Computed values

compound, space group, case, theory, V/N [Å3/atom], observed
tetragonal Pt₂Si, -, -1% axial strain in the [110] direction, HSE06, 15.2, unstrained Pt2Si (I4/mmm): volume 15.49 Å³/atom (diffraction)
Y6TaO12, R-3, -, MACE-MPA-0 (machine-learned potential), 14.0, -
rock-salt HfN, "Fm3̄m, #225", -, PBEsol, 11.4, volume 11.53 Å³/atom (diffraction)
fcc Fe, "Fm3̄m, #225", -, SevenNet-l3i5 (machine-learned potential), 10.7, volume 11.58 Å³/atom (diffraction)
ordered Ag₂Si₀.₅Ge₀.₅S₃, "Cm, #8", -, PBEsol, 21.1, -
BiP₂Sc₃, "P6₃/mmc, #194", -, r²SCAN, 21.2, -
As₂Ba₃Sb, "P6̄2m, #189", (101̄0) plane strained biaxially by -2.4%, PET-OMat-S (machine-learned potential), 38.6, -
CSi₈Sn, "R3m, #160", at a pressure of 3 GPa, PBEsol, 18.6, -